Simulation summary

crystal & symmetry & experiment & theory & result \\
\hline
tetragonal CeVO$_4$ & I4$_1$/amd, #141 & bulk modulus = 125 GPa (zircon, powder, 300 K, high-pressure synchrotron XRD) & RPBE & K$_0$ 80 GPa \\
rock-salt CaSe & Fm-3m & electronic permittivity = 5.1 (rock-salt) & r2SCANh & high-frequency relative permittivity 4.89 \\